Simulation summary

Formula & Space group & System & Method & Remark & Result & measured \\
\hline
B$_2$IrN$_2$NiY$_2$ & P-4m2 & - & MACE-MPA-0 (machine-learned potential) & - & energy of formation -1.21 eV/atom & - \\
TaNb$_2$Au$_6$ intermetallic & R-3m & - & LAK & - & density of states within about 0.4 eV of the Fermi level 0.321 states/eV per atom & - \\
magnesium lead tin sulfide MgPb$_2$SnS$_4$ & P2/m & - & r2SCAN & - & volume 23.9 Å³/atom & - \\
copper nickel oxide CuNiO$_2$ & C2/m & - & r2SCAN & doubtful; without LO-TO splitting & top optical phonon 546 cm-1 & - \\
rock-salt LaO & Fm-3m & - & LAK & - & density of states within about 0.2 eV of the Fermi level 0.517 states/eV per atom; mean Fermi velocity 6.969 10⁵ m/s & - \\
rhombohedral KNbO3 & R3m & +4.5% uniaxial strain along [11-20] & r2SCAN & - & volume 13.4 Å³/atom & unstrained KNbO3 (P4mm): volume = 12.98 Å³/atom (diffraction) \\
calcium copper sulfide CaCu$_2$S$_2$ & P-3m1 & - & rev-vdW-DF2 & - & volume 17.2 Å³/atom & - \\
CdZn2S3 & I-4m2 & - & LDA & - & bulk modulus 80 GPa & - \\